formula  space group  functional  remark  result  experiment
Ge5 Rh3 Y2  Ibam, No. 72  r2SCAN  -  electrons per atom (filled shells, Y 4d) 2.1; band centre from the Fermi level (filled shells, Y 4d) -2.75 eV; electrons per atom (filled shells, Rh 4d) 8.4; band centre from the Fermi level (filled shells, Rh 4d) -3.09 eV; electrons per atom (filled shells, Ge 4s) 1.3; band centre from the Fermi level (filled shells, Ge 4s) -9.21 eV  -
Ba1 F6 Ga1 K1  P312, No. 149  r2SCAN  -  mean electron effective mass 0.56 m_e  -
Rh2Ga9  Pc  r2SCAN  metallic, and in good metals electrons carry most of the heat  electronic thermal conductivity by Wiedemann Franz at 300 K (PBEsol) 11 W/(m K); bulk over shear modulus 1.90; longitudinal sound speed 4.70 km/s; transverse sound speed 2.61 km/s; mean sound speed 2.91 km/s; Debye temperature 342 K; minimum lattice thermal conductivity 0.86 W/(m K)  Debye temperature = 324 K (Rh2Ga9 type)
O12 P4 W1  C2/m, No. 12  r²SCAN+U  -  volume 16.8 Å³/atom  -
ordered Hg₀.₇₅Cd₀.₂₅S  Pmn2₁, No. 31  r²SCAN+rVV10  -  field gradient Vzz (Cd) 0.28 ×10²¹ V/m²; field gradient's asymmetry (Cd) 0.36  -
wurtzite-derived Zn₃MoN₄  -  r2SCAN  -  mean Bader charge (Zn) 1.16 e; mean Bader charge (Mo) 2.26 e; mean Bader charge (N) -1.43 e  -
Ti2Ni2InSb  I-42d  r2SCAN  -  r2SCAN gap without the coupling 0.53 eV  -
ordered AgTe₀.₅S₀.₅  C2, No. 5  r2SCAN  -  electrons per atom (filled shells, Ag 4d) 9.7; band centre from the Fermi level (filled shells, Ag 4d) -4.44 eV; electrons per atom (filled shells, Te 5s) 1.9; band centre from the Fermi level (filled shells, Te 5s) -11.56 eV; electrons per atom (filled shells, Te 5p) 4.4; band centre from the Fermi level (filled shells, Te 5p) -2.99 eV  -
NbWSi  Pnma  r2SCAN  -  volume 15.5 Å³/atom  -
BCTSe (BaCu₂SnSe₄)  I222, No. 23  HSE06  -  calculated band gap 1.33 eV  BaCu2SnSe4 (orthorhombic, Ama2): band gap = 1.72 eV
Sn1 Y1  Pnma, No. 62  r2SCAN  -  mean Bader charge (Y) 1.52 e; mean Bader charge (Sn) -1.52 e  -
Na3 S8 U1 Y3  R3̄m, No. 166  HSE06  -  calculated least direct gap 2.72 eV  -
Hf3 Ni12 Sn1  P4/mmm, No. 123  r2SCAN  -  colour CIELAB (L*) 83; colour CIELAB (a*) -2; colour CIELAB (b*) 7; colour CIELAB (C*) 7  -
YMg2In  P4/mmm  r2SCAN  -  states at the Fermi level per eV per atom of its element (Y 4d) 1.01; states at the Fermi level per eV per atom of its element (In 5s) 0.010; states at the Fermi level per eV per atom of its element (In 5p) 0.57  -
Ag1 Ge3 Ni4 Y2  P4̄m2, No. 115  r2SCAN  metallic, and in good metals electrons carry most of the heat  bulk over shear modulus 3.69; longitudinal sound speed 4.85 km/s; transverse sound speed 2.16 km/s; mean sound speed 2.44 km/s; Debye temperature 287 K; minimum lattice thermal conductivity 0.80 W/(m K)  -
Cr1 Mn3 O24 P6  R3, No. 146  r²SCAN+U  -  electron mass (in the ab plane) 5.4 m_e; electron mass (along c) 4.9 m_e  -
Ag3 F12 K1 Na4  Im3̄, No. 204  r2SCAN  -  net magnetic moment 0.10 μB/atom  -
elpasolite cesium sodium indium chloride  -  HSE06  -  calculated least direct gap 4.57 eV; calculated band gap with spin-orbit coupling 4.55 eV  optical gap = 4.9 eV (powder, UV-vis absorption)
Ga1 Sn1 Zn1  F4̄3m, No. 216  r2SCAN  -  plasma frequency 9.65 eV; rms Fermi velocity 14.4 ×10⁵ m/s; resistivity times mean free path 7.79 ×10⁻¹⁶ Ω m²  -
Ba2 Cl6 Cu1  P2₁/c, No. 14  r²SCAN+U+rVV10  -  electrons per atom (filled shells, Ba 5p) 6.0; band centre from the valence band top (filled shells, Ba 5p) -10.75 eV; electrons per atom (filled shells, Cu 3d) 9.3; band centre from the valence band top (filled shells, Cu 3d) -3.29 eV; electrons per atom (filled shells, Cl 3p) 5.7; band centre from the valence band top (filled shells, Cl 3p) -1.59 eV  -
Au1 Cu2 Y2  P4/mbm, No. 127  r2SCAN  -  mean Bader basin volume (Y) 15.6 Å³; mean Bader basin volume (Cu) 19.4 Å³; mean Bader basin volume (Au) 29.3 Å³  -
Ca1 Cl12 Mn5  C2/m, No. 12  HSE06  -  sizes of the largest moments within atomic spheres (Mn) 4.52 μB  -
Nb6MnAl  Pm-3  r2SCAN  -  bulk modulus 160 GPa  -
Sr6Co4O13  C2/m  r²SCAN+U  -  mean Bader basin volume (Sr) 16.0 Å³; mean Bader basin volume (Co) 7.8 Å³; mean Bader basin volume (O) 13.3 Å³  -